DFT results

* Pt5SiSb(001) surface (space group P4/mmm): RPBE (remark: on (001), nearest to Pt) Ea(CO2(g) dissociative adsorption, RPBE) 1.33 eV, CO2 dissociation TS energy (RPBE) 1.33 eV
* Mg2Mo2C (space group P-3m1), (0001) surface: the study of adsorption in HSE06 (starting from r2SCAN's structures) E_ads(C) from HSE06 3.65 eV, E_ads(O) from HSE06 -1.48 eV, ΔΔE_ads(C − O) from HSE06 hybrid DFT 5.13 eV
* Tm6C3Te2 (space group C2/m), neutral vacant tellurium site, tellurium chemical potential at its upper limit: r2SCAN+rVV10 formation enthalpy 3.56 eV
* Mo7Se20 (space group P3): r2SCAN+rVV10 atomic volume 25.5 Å3/atom
* Sn8Zn8Cu15TlS32 (space group P-4): r2SCANh calculated Eg 0.89 eV
* NbSr2TlO6 (space group P2_1/c): DFT-PBEsol shear elastic modulus 56 GPa, Young's modulus 149 GPa
* Rh6KAs4 (space group P-6m2): DFT (LDA) net magnetization 0.00 μB per atom
* Pt3Th3Sb4 (space group I-43d): DFT-HSE06 calculated direct gap Eg^dir 1.43 eV, calculated E_gap with SO coupling 1.27 eV
* Si2O9P2 (space group P1): r2SCAN+rVV10 atomic volume 12.5 Å3/atom
* ZrNiB2 (space group Cmcm), (151) surface, no spin: DFT-r2SCAN specific surface energy 2.71 J/m^2
* Ti2AlGeSbTe (space group P-4m2): DFT-r2SCAN shear elastic modulus 61 GPa, Young's modulus 149 GPa
* KGa5Ge3Si12Se4 (space group P-3m1): a learned potential, on slabs that it relaxed and DFT didn't mean surface energy γ of the equilibrium morphology (slabs relaxed by ML force field, not by DFT) 0.57 J/m^2, Wulff area fraction of the main facet family from slabs relaxed with a machine-learning potential but not with DFT 63 %, flatness of the equilibrium crystal shape from slabs relaxed with a machine-learning potential rather than DFT 3.23, elongation of the equilibrium crystal shape from slabs relaxed with a machine-learned potential rather than DFT 1, equilibrium morphology sphericity (slabs optimised by ML potential, not by DFT) 0.73
* CaThSb2 (space group R-3m): DFT-r2SCAN atomic volume 33.1 Å3/atom
* PdCo8Ca11Ge12O48 (space group C2): r2SCAN+U atomic volume 11.7 Å3/atom
* WLi4O5 (space group P-1): DFT-HSE06 calculated Eg 5.07 eV [measured: optical gap = 4.12 eV (powder, absorption onset in UV-Vis diffuse reflectance)]
* In4GeTe4 (space group Pa-3): r2SCAN+rVV10 net magnetization 0.00 μB per atom
* PrBr2Cl (space group P2_1/m): r2SCAN+rVV10 enthalpy of formation -2.39 eV per atom
* Na2Sb2HTe2O12F (space group Imm2): DFT-r2SCAN atomic volume 13.1 Å3/atom
* RuCo(011) surface (space group Pmma): RPBE specific surface energy 2.19 J/m^2
* layered MnLi2O3 (space group C2/m): DFT-HSE06 calculated direct gap Eg^dir 4.21 eV [measured: optical gap = 2.03 eV (roughly, at an unstated temperature, from the optical absorption edge)]
* Sn2In3Cu3Pt2Hf5 (space group C2): r2SCAN+rVV10 shear elastic modulus 72 GPa, Young's modulus 182 GPa
* CuMoO4 (space group Cmcm): DFT-r2SCAN enthalpy of formation -1.61 eV per atom [measured: CuMoO4 (P-1): formation enthalpy = -225 kcal/mol, or -1.63 eV/atom (298 K)]
* TiThBa2O6 (space group R-3): the study of doping limits (r2SCAN, against HSE06's band edges) p-type Fermi level limit above Ev 1.11 eV, n-type Fermi-level limit below EC -0.04 eV
* WMgN2 (space group P6_3/mmc): DD-RSH-CAM with spin-orbit coupling calculated Eg 1.67 eV
* CrBeO4 (space group I-4): r2SCAN+rVV10 enthalpy of formation -2.12 eV per atom
* Sc3Ge6SbTe12 (space group P-1): DFT-r2SCAN atomic volume 29.8 Å3/atom
* Mo4GaLi2Rb3O16(110) surface (space group I-42d), on: cation: r2SCAN+U adsorption energy of H2O at a cation site -1.04 eV, adsorption energy of NH3 at a cation site -0.80 eV, H2O adsorption energy minus NH3 adsorption energy on a metal/metalloid cation -0.24 eV
* FeLuC2 (space group Amm2): DFT-PBEsol theoretical density 9.51 g/cc, decomposition energy (negative if stable) -19 meV atom⁻¹, D(EF) 0.55 per eV per atom
* ReCuO4 (space group P2/c): DFT-r2SCAN calculated Eg 0.22 eV
* Mn15Si17O48 (space group P1): r2SCAN+U theoretical density 3.70 g/cc, decomposition energy (negative if stable) 44 meV atom⁻¹
* monoclinic WZnSr2O6: DFT-HSE06 calculated direct gap Eg^dir 4.79 eV
* NiWB(112) surface (space group Pnma), spin polarization neglected: DFT-PBEsol specific surface energy 3.30 J/m^2